DFT results

LiInO2 in #141, at 5 GPa / PBEsol+D3(BJ) / volume 10 Å³/atom
MnPd5Ni6 in #123 / DFT (PBEsol) / volume 12 Å³/atom
TiHfCN in #123 / optB88-vdW / volume 11 Å³/atom
In2AlN3 in R3 / r2SCAN meta-GGA / volume 14 Å³/atom
VGeSi in #43 / r2SCAN meta-GGA / volume 13 Å³/atom
Sc2O3 in #191 / MACE-MPA-0 (machine-learned potential) / volume 15 Å³/atom [expt.: Sc2O3 (Ia-3): volume 11.80 Å³/atom (diffraction)]
rock-salt BaS in Fm-3m / rSCAN / volume 33 Å³/atom [expt.: volume 32.58 Å³/atom (diffraction)]
SrAl2B2S7 in R32 / DFT (PBEsol) / volume 26 Å³/atom